Relaxed structures from a DFT study of Co on Ti's site in TiO2 (I41/amd)

They can include metastable forms and reference structures, such as a clean host or a free molecule. Learned potentials proposed many of the starting structures, and made any amorphous part.

A periodic cell (CoO48Ti23, charge +4, net moment 5 μB), relaxed in DD-RSH-CAM with forces of up to 0.20 eV/Å left:
72
Lattice="0 0 9.58 -7.5551 7.5551 0 -9.4438 -1.8888 4.79" pbc="T T T"
Ti -3.858 2.873 1.18
Ti -7.509 6.407 1.283
O -9.397 6.692 1.603
O -5.703 2.866 1.667
O -11.301 6.668 3.148
O -7.619 2.781 3.188
O -7.534 6.567 3.184
O -3.862 2.848 3.25
Ti -9.51 3.068 3.529
Ti -5.606 -0.952 3.601
Ti -5.766 2.829 3.628
Ti -9.428 6.708 3.562
O -9.567 0.878 3.936
O -5.646 0.942 4.013
O -1.802 1.019 4
O -13.211 4.737 4.017
O -5.704 4.707 4.048
O -9.468 4.809 3.971
O -9.393 2.916 5.488
O -9.448 6.666 5.532
O -5.604 -0.928 5.555
O -13.241 2.848 5.558
O -5.747 2.793 5.592
O -9.317 -0.815 5.869
Ti -5.361 0.93 5.915
Ti -1.807 1.017 5.913
Co -9.7 1.227 5.921
O -8.213 -0.148 5.989
Ti -13.2 4.726 5.989
Ti -5.66 4.679 6.007
Ti -9.453 4.845 6.011
O -3.668 0.978 6.4
O -15.098 4.723 6.428
O -11.321 4.734 6.413
O -7.56 4.766 6.438
O -11.452 0.981 6.507
O -5.799 0.938 7.761
O -9.439 4.777 7.947
O -1.845 1.019 7.985
O -9.299 1.08 7.967
O -13.216 4.728 7.96
O -5.686 4.718 7.974
Ti -7.564 4.681 8.35
Ti -11.559 1.026 8.405
Ti -3.668 0.969 8.435
Ti -15.078 4.677 8.393
Ti -11.341 4.761 8.38
Ti -7.414 0.927 8.634
O -7.585 -0.942 8.844
O -7.618 2.817 8.818
O -3.822 2.839 8.821
O -11.325 2.857 8.804
O -11.328 6.653 8.787
O -7.544 6.656 8.904
O -3.793 0.963 10.328
O -11.313 4.752 10.341
O -7.438 0.935 10.433
O -11.327 0.978 10.367
O -15.048 4.694 10.371
O -7.542 4.676 10.376
Ti -7.419 -1.066 10.79
Ti -7.578 2.823 10.839
Ti -11.357 2.872 10.774
Ti -11.279 6.617 10.764
O -9.409 -1.048 11.165
O -5.624 -0.979 11.202
O -13.233 2.82 11.214
O -9.459 2.897 11.19
O -7.544 -0.923 12.75
O -11.34 2.833 12.755
Ti -9.402 -1.104 12.972
Ti -13.251 2.861 13.176

A periodic cell (CoO48Ti23, charge +4, net moment 7 μB), relaxed in HSE06 with forces of up to 0.15 eV/Å left:
72
Lattice="0 0 9.58 -7.5551 7.5551 0 -9.4438 -1.8888 4.79" pbc="T T T"
Ti -3.846 2.871 1.178
Ti -7.504 6.397 1.287
O -9.394 6.717 1.592
O -5.7 2.866 1.657
O -7.614 2.75 3.199
O -7.536 6.551 3.197
O -11.298 6.668 3.154
O -3.838 2.846 3.257
Ti -9.509 3.039 3.536
Ti -5.608 -0.95 3.597
Ti -5.758 2.823 3.624
Ti -9.429 6.709 3.559
O -9.573 0.885 3.992
O -5.642 0.941 4
O -1.772 1.021 3.984
O -13.213 4.734 4.002
O -5.698 4.699 4.042
O -9.473 4.795 3.965
O -9.349 2.923 5.537
O -9.461 6.673 5.54
O -5.613 -0.934 5.562
O -13.235 2.846 5.565
O -5.793 2.786 5.603
O -9.282 -0.834 5.915
Ti -5.378 0.926 5.916
Ti -1.807 1.03 5.905
Co -9.662 1.237 5.878
O -8.184 -0.149 6.004
Ti -13.2 4.722 5.986
Ti -5.666 4.668 6.007
Ti -9.456 4.867 6.014
O -3.68 0.992 6.379
O -15.094 4.721 6.42
O -11.321 4.722 6.4
O -7.563 4.786 6.434
O -11.426 0.972 6.474
O -5.805 0.934 7.77
O -1.861 1.034 7.993
O -9.308 1.081 7.956
O -13.215 4.725 7.97
O -5.692 4.718 7.986
O -9.441 4.804 7.959
Ti -11.521 1.029 8.375
Ti -3.692 0.971 8.426
Ti -15.078 4.672 8.395
Ti -7.571 4.695 8.353
Ti -11.341 4.76 8.378
Ti -7.443 0.918 8.617
O -7.61 -0.956 8.832
O -7.646 2.817 8.801
O -3.847 2.84 8.809
O -11.296 2.862 8.792
O -11.343 6.652 8.774
O -7.546 6.672 8.908
O -3.804 0.966 10.331
O -7.458 0.932 10.431
O -11.305 0.983 10.367
O -15.049 4.69 10.383
O -7.542 4.671 10.386
O -11.313 4.756 10.351
Ti -7.423 -1.066 10.789
Ti -7.577 2.81 10.843
Ti -11.357 2.872 10.769
Ti -11.277 6.625 10.762
O -9.412 -1.036 11.168
O -5.626 -0.972 11.189
O -13.235 2.807 11.2
O -9.461 2.89 11.193
O -7.542 -0.903 12.762
O -11.345 2.812 12.766
Ti -9.408 -1.071 12.986
Ti -13.255 2.86 13.175

A periodic cell (CoO48Ti23, charge +3, net moment 6 μB), relaxed in HSE06 with forces of up to 0.15 eV/Å left:
72
Lattice="0 0 9.58 -7.5551 7.5551 0 -9.4438 -1.8888 4.79" pbc="T T T"
Ti -3.938 2.831 1.143
Ti -7.56 6.348 1.29
O -5.752 2.849 1.65
O -9.44 6.654 1.614
O -7.63 2.731 3.189
O -11.331 6.631 3.151
O -7.555 6.614 3.198
O -3.879 2.865 3.268
Ti -5.634 -0.983 3.583
Ti -5.78 2.807 3.645
Ti -9.526 2.958 3.622
Ti -9.46 6.667 3.565
O -9.472 4.77 3.949
O -5.62 0.923 3.984
O -1.856 0.986 3.991
O -13.244 4.705 4.001
O -5.737 4.693 4.045
O -9.619 0.895 4.21
O -5.559 -0.982 5.549
O -9.39 2.994 5.539
O -9.445 6.655 5.542
O -13.221 2.815 5.563
O -5.764 2.781 5.596
O -7.96 -0.489 5.814
O -7.595 0.65 5.78
Ti -5.379 0.923 5.915
Ti -1.805 0.978 5.932
Ti -13.2 4.689 5.997
Ti -5.682 4.691 6.004
Ti -9.451 4.832 6.02
Co -9.873 1.314 6.056
O -3.698 0.979 6.371
O -15.101 4.644 6.443
O -11.323 4.698 6.422
O -7.564 4.71 6.418
O -11.547 0.84 6.461
O -9.27 0.935 7.743
O -5.828 0.88 7.758
O -1.93 0.977 7.947
O -13.214 4.676 7.98
O -9.421 4.829 7.98
O -5.721 4.78 8
Ti -7.572 4.485 8.327
Ti -3.747 0.923 8.407
Ti -11.562 0.966 8.404
Ti -15.095 4.659 8.386
Ti -11.343 4.714 8.385
Ti -7.572 0.825 8.517
O -7.534 -1.01 8.823
O -11.284 2.821 8.776
O -7.567 2.764 8.763
O -3.922 2.815 8.797
O -11.368 6.616 8.773
O -7.555 7.175 9.272
O -3.865 0.927 10.323
O -7.612 4.649 10.294
O -7.578 0.912 10.365
O -11.366 0.961 10.356
O -15.125 4.681 10.403
O -11.331 4.713 10.352
Ti -7.475 -1.067 10.819
Ti -7.632 2.745 10.841
Ti -11.357 2.833 10.776
Ti -11.313 6.591 10.756
O -5.649 -1.005 11.173
O -9.439 -0.909 11.174
O -13.257 2.794 11.202
O -9.481 2.825 11.203
O -7.538 -0.878 12.727
O -11.369 2.82 12.762
Ti -9.473 -0.763 13.056
Ti -13.265 2.845 13.168

A periodic cell (CoO48Ti23, charge +3, net moment 2 μB), relaxed in HSE06 with forces of up to 0.11 eV/Å left:
72
Lattice="0 0 9.58 -7.5551 7.5551 0 -9.4438 -1.8888 4.79" pbc="T T T"
Ti -3.914 2.834 1.146
Ti -7.561 6.347 1.288
O -5.735 2.846 1.647
O -9.439 6.658 1.612
O -11.333 6.628 3.148
O -7.625 2.742 3.189
O -7.558 6.611 3.199
O -3.862 2.861 3.26
Ti -5.638 -0.983 3.582
Ti -5.759 2.808 3.638
Ti -9.52 2.962 3.609
Ti -9.462 6.667 3.563
O -9.472 4.77 3.95
O -5.631 0.923 3.985
O -1.862 0.985 3.989
O -13.248 4.706 4.003
O -5.729 4.693 4.046
O -9.621 0.894 4.206
O -5.571 -0.979 5.549
O -9.388 2.994 5.534
O -9.449 6.655 5.543
O -13.215 2.816 5.561
O -5.768 2.78 5.592
O -7.995 -0.52 5.832
O -7.648 0.622 5.794
Ti -5.39 0.923 5.915
Ti -1.813 0.979 5.932
Ti -13.204 4.692 5.998
Ti -5.682 4.687 6.004
Ti -9.453 4.836 6.024
Co -9.831 1.32 6.057
O -3.707 0.982 6.371
O -15.104 4.64 6.442
O -11.325 4.699 6.421
O -7.563 4.72 6.42
O -11.516 0.845 6.457
O -9.281 0.948 7.771
O -5.846 0.883 7.753
O -1.936 0.97 7.944
O -13.217 4.684 7.976
O -9.424 4.821 7.982
O -5.717 4.77 8
Ti -7.57 4.495 8.332
Ti -3.751 0.924 8.405
Ti -11.533 0.969 8.399
Ti -15.099 4.66 8.388
Ti -11.346 4.714 8.386
Ti -7.587 0.83 8.527
O -7.547 -1.011 8.824
O -11.292 2.827 8.778
O -7.562 2.775 8.767
O -3.904 2.816 8.796
O -11.37 6.618 8.771
O -7.558 7.147 9.253
O -3.859 0.928 10.321
O -7.608 4.648 10.307
O -7.574 0.913 10.376
O -11.362 0.963 10.353
O -15.123 4.68 10.404
O -11.331 4.717 10.353
Ti -7.473 -1.069 10.817
Ti -7.62 2.749 10.845
Ti -11.361 2.839 10.775
Ti -11.313 6.594 10.756
O -5.65 -1.002 11.17
O -9.444 -0.912 11.174
O -13.256 2.798 11.201
O -9.477 2.827 11.198
O -7.539 -0.883 12.727
O -11.364 2.826 12.758
Ti -9.477 -0.772 13.051
Ti -13.26 2.844 13.167

A periodic cell (CoO48Ti23, charge +1, net moment 6 μB), relaxed in HSE06 with forces of up to 0.19 eV/Å left:
72
Lattice="0 0 9.58 -7.5551 7.5551 0 -9.4438 -1.8888 4.79" pbc="T T T"
Ti -3.752 2.846 1.157
Ti -7.548 6.588 1.176
O -5.669 2.849 1.607
O -9.441 6.587 1.617
O -7.567 2.841 3.172
O -3.83 2.823 3.196
O -11.322 6.609 3.177
O -7.557 6.589 3.166
Ti -9.475 2.784 3.497
Ti -5.654 -0.951 3.586
Ti -5.732 2.843 3.596
Ti -9.435 6.588 3.563
O -5.68 0.943 4.013
O -9.442 0.967 3.98
O -1.846 0.952 3.988
O -13.227 4.724 4.001
O -5.673 4.729 4.002
O -9.448 4.677 4.07
O -9.449 -0.967 5.555
O -5.656 -0.949 5.565
O -13.252 2.843 5.553
O -5.669 2.84 5.559
O -9.443 6.639 5.567
O -9.45 2.774 5.786
Co -9.432 0.815 5.998
Ti -5.671 0.944 5.955
Ti -1.891 1.007 5.976
Ti -13.231 4.723 5.984
Ti -5.679 4.721 5.973
Ti -9.452 4.854 6.006
O -3.765 0.945 6.406
O -15.113 4.725 6.399
O -11.324 4.679 6.392
O -7.576 4.687 6.389
O -11.368 0.999 6.459
O -7.508 0.971 6.466
O -5.604 0.94 7.995
O -1.863 0.937 7.953
O -13.219 4.727 7.957
O -5.679 4.704 7.951
O -9.448 4.771 7.979
O -9.441 0.903 8.107
Ti -11.497 0.948 8.381
Ti -7.381 0.944 8.394
Ti -3.702 0.933 8.383
Ti -15.116 4.722 8.372
Ti -11.334 4.722 8.378
Ti -7.57 4.733 8.378
O -7.583 -0.933 8.784
O -11.298 2.823 8.792
O -7.587 2.817 8.793
O -3.748 2.835 8.8
O -11.316 6.607 8.799
O -7.532 6.608 8.783
O -15.13 4.728 10.348
O -11.344 4.717 10.348
O -7.564 4.713 10.342
O -7.494 0.943 10.379
O -3.753 0.945 10.359
O -11.401 0.957 10.372
Ti -7.553 -0.947 10.774
Ti -7.513 2.815 10.757
Ti -11.373 2.855 10.77
Ti -11.337 6.621 10.771
O -5.655 -0.951 11.191
O -9.437 -0.904 11.185
O -9.455 2.81 11.204
O -13.24 2.857 11.181
O -7.545 -0.953 12.744
O -11.353 2.846 12.748
Ti -9.412 -0.923 13.154
Ti -13.251 2.847 13.166

A periodic cell (CoO48Ti23, net moment 5 μB), relaxed in HSE06 with forces of up to 0.15 eV/Å left:
72
Lattice="0 0 9.58 -7.5551 7.5551 0 -9.4438 -1.8888 4.79" pbc="T T T"
Ti -3.757 2.827 1.203
Ti -7.555 6.616 1.229
O -5.688 2.829 1.635
O -9.447 6.621 1.62
O -7.578 2.776 3.195
O -3.789 2.83 3.186
O -11.334 6.615 3.176
O -7.558 6.625 3.174
Ti -5.662 -0.944 3.601
Ti -5.657 2.818 3.594
Ti -9.449 2.979 3.578
Ti -9.456 6.677 3.602
O -9.442 0.935 3.904
O -5.658 0.937 4.013
O -1.893 0.96 4.011
O -13.215 4.716 4.006
O -5.685 4.714 4.008
O -9.438 4.757 3.992
O -9.442 -0.966 5.528
O -9.449 2.845 5.528
O -5.655 -0.955 5.568
O -13.247 2.835 5.568
O -5.65 2.834 5.572
O -9.456 6.614 5.567
Co -9.445 0.92 5.976
Ti -5.691 0.941 5.994
Ti -1.898 0.948 6
Ti -13.22 4.716 5.984
Ti -9.442 4.696 6.018
Ti -5.66 4.715 5.986
O -7.511 0.944 6.405
O -3.757 0.948 6.422
O -11.379 0.951 6.405
O -15.11 4.725 6.415
O -11.334 4.719 6.414
O -7.551 4.713 6.411
O -9.443 0.933 7.953
O -5.654 0.927 7.975
O -1.866 0.978 7.984
O -13.22 4.711 7.968
O -9.44 4.686 7.963
O -5.663 4.696 7.966
Ti -7.568 0.913 8.355
Ti -3.788 0.949 8.383
Ti -11.322 0.969 8.354
Ti -7.544 4.645 8.389
Ti -15.103 4.707 8.391
Ti -11.341 4.727 8.391
O -7.542 -0.954 8.801
O -11.331 2.832 8.802
O -7.54 2.807 8.802
O -3.775 2.829 8.803
O -11.302 6.607 8.798
O -7.55 6.563 8.784
O -11.31 0.947 10.36
O -7.589 0.933 10.36
O -3.803 0.935 10.362
O -15.102 4.713 10.359
O -11.351 4.722 10.359
O -7.552 4.708 10.358
Ti -7.553 -0.938 10.773
Ti -11.329 2.815 10.776
Ti -7.551 2.816 10.793
Ti -11.335 6.607 10.776
O -9.438 -1.005 11.183
O -5.673 -0.947 11.204
O -13.215 2.836 11.206
O -9.45 2.889 11.184
O -7.563 -0.918 12.77
O -11.321 2.787 12.77
Ti -9.439 -1.105 13.143
Ti -13.224 2.823 13.18

A periodic cell (CoO48Ti23, charge -3, net moment 2 μB), relaxed in HSE06 with forces of up to 0.14 eV/Å left:
72
Lattice="0 0 9.58 -7.5551 7.5551 0 -9.4438 -1.8888 4.79" pbc="T T T"
Ti -3.748 2.822 1.228
Ti -7.557 6.641 1.182
O -5.693 2.838 1.623
O -9.455 6.606 1.62
O -3.833 2.828 3.203
O -7.568 2.859 3.183
O -11.337 6.609 3.179
O -7.555 6.62 3.178
Ti -5.672 -0.948 3.596
Ti -9.422 2.777 3.611
Ti -5.644 2.83 3.595
Ti -9.434 6.595 3.601
O -9.414 0.94 3.864
O -5.686 0.927 4.011
O -1.911 0.933 4.024
O -13.211 4.709 4.016
O -5.678 4.715 4.025
O -9.446 4.751 3.987
O -9.477 -1.013 5.528
O -9.475 2.899 5.527
O -5.633 -0.963 5.568
O -13.243 2.837 5.578
O -5.638 2.824 5.578
O -9.433 6.605 5.572
Co -9.427 0.945 6.014
Ti -5.694 0.941 6.008
Ti -1.892 0.933 5.984
Ti -13.222 4.717 5.996
Ti -9.441 4.686 5.974
Ti -5.663 4.719 5.997
O -11.424 0.922 6.441
O -7.458 0.914 6.435
O -3.733 0.93 6.407
O -15.103 4.732 6.413
O -11.338 4.728 6.413
O -7.549 4.706 6.411
O -5.586 0.939 7.986
O -1.861 0.919 7.968
O -13.218 4.711 7.968
O -9.448 4.696 7.967
O -5.651 4.697 7.97
O -9.476 0.958 8.106
Ti -11.232 0.932 8.364
Ti -7.534 0.936 8.385
Ti -3.775 0.936 8.386
Ti -15.112 4.731 8.399
Ti -11.323 4.704 8.392
Ti -7.553 4.709 8.395
O -7.536 -0.998 8.832
O -11.36 2.845 8.815
O -3.735 2.835 8.809
O -7.536 2.863 8.831
O -11.302 6.597 8.81
O -7.539 6.574 8.785
O -11.327 0.946 10.396
O -7.54 0.93 10.408
O -3.809 0.93 10.368
O -15.097 4.69 10.386
O -11.345 4.723 10.37
O -7.56 4.729 10.38
Ti -7.577 -0.929 10.78
Ti -11.314 2.804 10.781
Ti -7.551 2.845 10.771
Ti -11.337 6.6 10.783
O -9.425 -0.975 11.173
O -5.662 -0.963 11.204
O -13.216 2.824 11.204
O -9.449 2.852 11.173
O -7.541 -0.987 12.765
O -11.334 2.842 12.755
Ti -9.448 -0.913 13.201
Ti -13.209 2.814 13.176

A periodic cell (CoO48Ti23, charge +5, net moment 4 μB), relaxed in DD-RSH-CAM with forces of up to 0.17 eV/Å left:
72
Lattice="0 0 9.58 -7.5551 7.5551 0 -9.4438 -1.8888 4.79" pbc="T T T"
Ti -3.918 2.858 1.164
Ti -7.531 6.289 1.285
O -9.388 6.71 1.591
O -5.727 2.85 1.659
O -11.304 6.669 3.137
O -7.643 2.744 3.191
O -3.877 2.857 3.233
O -7.536 6.575 3.171
Ti -9.531 3.116 3.528
Ti -9.429 6.739 3.542
Ti -5.611 -0.97 3.583
Ti -5.785 2.817 3.632
O -9.46 4.836 3.94
O -5.631 0.929 4.009
O -1.794 1.036 3.988
O -13.23 4.727 4.016
O -9.646 0.791 4.132
O -5.72 4.688 4.051
O -9.427 2.961 5.467
O -9.462 6.679 5.522
O -5.626 -0.946 5.558
O -13.21 2.826 5.56
O -5.763 2.776 5.591
O -7.888 0.073 5.85
Ti -5.353 0.922 5.899
Ti -1.819 1.022 5.902
Co -9.843 1.346 5.96
Ti -13.206 4.704 5.989
Ti -5.671 4.67 6.005
Ti -9.471 4.882 6.023
O -8.677 -0.72 6.23
O -3.671 0.976 6.392
O -15.103 4.645 6.419
O -11.327 4.736 6.418
O -7.571 4.749 6.436
O -11.442 0.894 6.503
O -5.781 0.926 7.772
O -9.269 1.199 7.822
O -9.443 4.81 7.947
O -1.851 1.026 7.97
O -13.226 4.734 7.961
O -5.706 4.724 7.982
Ti -7.571 4.633 8.33
Ti -11.592 1.038 8.427
Ti -3.69 0.964 8.429
Ti -15.083 4.657 8.395
Ti -11.355 4.769 8.382
Ti -7.401 0.921 8.608
O -7.591 -0.947 8.821
O -7.632 2.796 8.792
O -3.855 2.832 8.816
O -11.341 2.861 8.797
O -11.336 6.654 8.785
O -7.534 6.718 8.988
O -3.815 0.96 10.325
O -11.314 4.751 10.345
O -7.457 0.913 10.412
O -11.347 0.986 10.357
O -7.59 4.611 10.37
O -15.061 4.684 10.362
Ti -7.429 -1.077 10.78
Ti -11.376 2.882 10.778
Ti -11.284 6.617 10.762
Ti -7.62 2.755 10.857
O -9.42 -1.053 11.141
O -5.633 -0.994 11.198
O -13.249 2.808 11.214
O -9.478 2.86 11.19
O -7.558 -0.904 12.74
O -11.356 2.846 12.756
Ti -9.421 -1.108 12.942
Ti -13.26 2.856 13.176

A periodic cell (CoO48Ti23, charge +5, net moment 4 μB), relaxed in DD-RSH-CAM with forces of up to 0.15 eV/Å left:
72
Lattice="0 0 9.58 -7.5551 7.5551 0 -9.4438 -1.8888 4.79" pbc="T T T"
Ti -3.971 2.839 1.164
Ti -7.517 6.3 1.279
O -9.386 6.717 1.582
O -5.751 2.845 1.663
O -11.304 6.689 3.128
O -7.654 2.75 3.179
O -7.527 6.597 3.165
O -3.927 2.854 3.273
Ti -9.502 3.156 3.504
Ti -9.425 6.76 3.518
Ti -5.603 -0.974 3.587
Ti -5.813 2.811 3.666
O -9.471 4.875 3.909
O -5.662 0.919 4.021
O -1.804 1.044 4.001
O -13.211 4.713 4.016
O -5.742 4.692 4.058
O -9.58 0.737 4.189
O -9.345 3.035 5.444
O -9.457 6.693 5.519
O -5.577 -0.963 5.559
O -13.203 2.809 5.564
O -5.766 2.778 5.604
O -7.829 0.095 5.808
Ti -5.36 0.908 5.909
Ti -1.812 1.016 5.93
Co -10.053 1.544 5.972
Ti -13.192 4.696 5.988
Ti -5.672 4.681 6.011
Ti -9.45 4.91 6.02
O -8.614 -0.686 6.196
O -3.675 0.972 6.398
O -15.09 4.63 6.419
O -11.308 4.697 6.413
O -7.555 4.794 6.445
O -11.535 0.843 6.526
O -5.781 0.917 7.773
O -9.276 1.098 7.774
O -9.432 4.809 7.946
O -1.845 1.024 7.972
O -13.212 4.72 7.957
O -5.694 4.711 7.99
Ti -7.566 4.632 8.338
Ti -3.693 0.955 8.424
Ti -15.079 4.656 8.39
Ti -11.344 4.755 8.379
Ti -11.647 1.005 8.474
Ti -7.412 0.904 8.592
O -7.578 -0.956 8.816
O -11.325 2.837 8.791
O -7.637 2.792 8.785
O -3.863 2.82 8.82
O -11.322 6.642 8.777
O -7.526 6.718 8.991
O -3.848 0.946 10.318
O -11.32 4.742 10.339
O -7.472 0.912 10.397
O -11.374 0.982 10.378
O -7.58 4.615 10.367
O -15.047 4.686 10.363
Ti -7.425 -1.079 10.779
Ti -7.622 2.753 10.835
Ti -11.38 2.883 10.78
Ti -11.293 6.616 10.755
O -9.414 -1.041 11.147
O -5.628 -0.997 11.193
O -13.24 2.821 11.221
O -9.482 2.887 11.179
O -7.538 -0.932 12.736
O -11.331 2.815 12.776
Ti -9.398 -1.103 12.954
Ti -13.251 2.848 13.178

A periodic cell (CoO48Ti23, charge +4, net moment 5 μB), relaxed in DD-RSH-CAM with forces of up to 0.18 eV/Å left:
72
Lattice="0 0 9.58 -7.5551 7.5551 0 -9.4438 -1.8888 4.79" pbc="T T T"
Ti -3.857 2.874 1.177
Ti -7.511 6.406 1.288
O -9.395 6.695 1.607
O -5.708 2.865 1.664
O -11.299 6.667 3.147
O -7.617 2.773 3.189
O -3.865 2.847 3.242
O -7.534 6.566 3.186
Ti -9.513 3.061 3.534
Ti -5.603 -0.954 3.603
Ti -5.77 2.829 3.63
Ti -9.428 6.703 3.561
O -9.564 0.864 3.957
O -5.646 0.941 4.01
O -1.804 1.02 3.999
O -13.215 4.733 4.015
O -5.701 4.707 4.049
O -9.471 4.807 3.974
O -9.389 2.913 5.495
O -9.451 6.663 5.535
O -5.584 -0.93 5.551
O -13.248 2.849 5.558
O -5.741 2.794 5.591
O -9.307 -0.802 5.918
Ti -5.358 0.932 5.914
Ti -1.809 1.025 5.911
Co -9.689 1.224 5.922
O -8.184 -0.171 5.963
Ti -13.2 4.729 5.986
Ti -5.662 4.681 6.006
Ti -9.45 4.846 6.009
O -3.666 0.984 6.416
O -15.099 4.722 6.43
O -11.32 4.728 6.416
O -7.559 4.763 6.437
O -11.449 0.993 6.504
O -5.844 0.937 7.728
O -9.316 1.077 7.948
O -9.44 4.783 7.949
O -1.836 1.025 7.997
O -13.215 4.734 7.961
O -5.69 4.713 7.975
Ti -11.566 1.029 8.399
Ti -3.636 0.974 8.439
Ti -15.077 4.678 8.393
Ti -7.568 4.679 8.351
Ti -11.336 4.764 8.378
Ti -7.432 0.927 8.616
O -7.603 -0.945 8.84
O -7.638 2.82 8.814
O -3.835 2.835 8.819
O -11.325 2.859 8.807
O -11.333 6.658 8.787
O -7.537 6.666 8.914
O -3.78 0.965 10.337
O -11.316 4.752 10.342
O -7.453 0.937 10.42
O -11.313 0.975 10.368
O -15.039 4.697 10.369
O -7.543 4.676 10.375
Ti -7.418 -1.058 10.781
Ti -7.576 2.818 10.839
Ti -11.358 2.875 10.775
Ti -11.282 6.621 10.764
O -9.409 -1.048 11.162
O -5.623 -0.972 11.197
O -13.229 2.818 11.212
O -9.462 2.894 11.199
O -7.535 -0.918 12.746
O -11.345 2.829 12.76
Ti -9.385 -1.108 12.969
Ti -13.255 2.857 13.18

A periodic cell (CoO48Ti23, charge +3), relaxed in DD-RSH-CAM with forces of up to 0.26 eV/Å left:
72
Lattice="0 0 9.58 -7.5551 7.5551 0 -9.4438 -1.8888 4.79" pbc="T T T"
Ti -3.889 2.816 1.161
Ti -7.569 6.343 1.313
O -5.726 2.825 1.64
O -9.454 6.592 1.638
O -11.348 6.623 3.148
O -7.613 2.775 3.162
O -3.842 2.854 3.205
O -7.565 6.588 3.196
Ti -5.647 -0.98 3.587
Ti -5.71 2.808 3.614
Ti -9.51 2.976 3.6
Ti -9.478 6.658 3.569
O -5.625 0.927 3.996
O -1.872 0.975 4.007
O -13.262 4.702 4.014
O -5.705 4.692 4.043
O -9.485 4.771 3.969
O -9.667 0.937 4.211
O -5.59 -0.978 5.54
O -9.341 2.982 5.519
O -9.445 6.645 5.542
O -13.203 2.805 5.553
O -5.718 2.787 5.571
O -7.663 0.683 5.788
O -7.954 -0.458 5.919
Ti -5.395 0.929 5.917
Ti -1.826 0.966 5.931
Co -9.839 1.319 6.011
Ti -13.206 4.683 5.992
Ti -5.666 4.685 5.999
Ti -9.449 4.817 6.021
O -3.713 0.96 6.408
O -11.323 4.692 6.426
O -7.553 4.708 6.413
O -11.485 0.796 6.457
O -15.104 4.627 6.458
O -5.927 0.879 7.719
O -9.387 1.002 7.771
O -1.922 0.968 7.946
O -13.217 4.705 7.967
O -5.71 4.739 7.981
O -9.415 4.796 7.966
Ti -7.562 4.441 8.301
Ti -3.703 0.926 8.42
Ti -11.464 0.964 8.377
Ti -15.089 4.655 8.388
Ti -11.348 4.717 8.381
Ti -7.637 0.831 8.514
O -7.599 -1.007 8.835
O -7.584 2.745 8.764
O -11.319 2.826 8.789
O -3.879 2.803 8.8
O -11.361 6.613 8.783
O -7.567 7.315 9.391
O -7.585 4.66 10.25
O -3.837 0.918 10.322
O -11.341 0.954 10.339
O -11.341 4.712 10.338
O -7.592 0.913 10.355
O -15.112 4.681 10.394
Ti -7.495 -1.065 10.815
Ti -11.361 2.83 10.771
Ti -7.612 2.755 10.842
Ti -11.333 6.579 10.76
O -5.665 -1.002 11.184
O -9.455 -0.934 11.191
O -13.246 2.794 11.213
O -9.469 2.839 11.198
O -7.557 -0.861 12.722
O -11.359 2.849 12.745
Ti -9.477 -0.735 13.068
Ti -13.249 2.833 13.17

A periodic cell (CoO48Ti23, charge +3, net moment 2 μB), relaxed in DD-RSH-CAM with forces of up to 0.18 eV/Å left:
72
Lattice="0 0 9.58 -7.5551 7.5551 0 -9.4438 -1.8888 4.79" pbc="T T T"
Ti -3.906 2.828 1.168
Ti -7.563 6.342 1.305
O -5.735 2.828 1.643
O -9.448 6.606 1.632
O -11.341 6.633 3.143
O -7.619 2.781 3.163
O -3.858 2.845 3.229
O -7.56 6.601 3.192
Ti -5.638 -0.98 3.585
Ti -5.721 2.802 3.623
Ti -9.509 2.981 3.581
Ti -9.47 6.66 3.561
O -5.634 0.922 4
O -1.883 0.979 4.006
O -13.256 4.701 4.012
O -5.715 4.688 4.049
O -9.481 4.782 3.955
O -9.597 0.926 4.187
O -5.579 -0.98 5.537
O -9.407 3.004 5.51
O -9.446 6.654 5.541
O -13.226 2.811 5.55
O -5.728 2.78 5.576
O -7.654 0.658 5.788
O -7.934 -0.482 5.92
Ti -5.392 0.923 5.926
Ti -1.819 0.972 5.936
Co -9.844 1.338 6.024
Ti -13.207 4.684 5.991
Ti -5.677 4.682 6
Ti -9.46 4.835 6.013
O -3.707 0.967 6.41
O -11.329 4.706 6.426
O -7.563 4.697 6.409
O -11.517 0.878 6.468
O -15.102 4.624 6.46
O -5.922 0.877 7.721
O -9.355 0.935 7.777
O -1.916 0.987 7.946
O -13.216 4.695 7.968
O -5.719 4.731 7.981
O -9.421 4.796 7.96
Ti -7.571 4.438 8.303
Ti -3.697 0.932 8.419
Ti -11.486 0.962 8.4
Ti -15.091 4.649 8.391
Ti -11.349 4.721 8.381
Ti -7.63 0.814 8.528
O -7.571 -1.02 8.841
O -7.598 2.739 8.765
O -11.313 2.824 8.788
O -3.883 2.807 8.803
O -11.353 6.618 8.783
O -7.558 7.299 9.377
O -7.591 4.654 10.249
O -3.829 0.926 10.324
O -11.349 0.958 10.345
O -11.343 4.714 10.337
O -7.582 0.91 10.367
O -15.109 4.672 10.398
Ti -7.483 -1.074 10.813
Ti -11.369 2.838 10.772
Ti -7.616 2.754 10.84
Ti -11.328 6.586 10.758
O -5.656 -1.004 11.179
O -9.446 -0.932 11.18
O -13.251 2.794 11.211
O -9.476 2.842 11.197
O -7.541 -0.882 12.717
O -11.363 2.835 12.746
Ti -9.455 -0.737 13.052
Ti -13.257 2.834 13.171
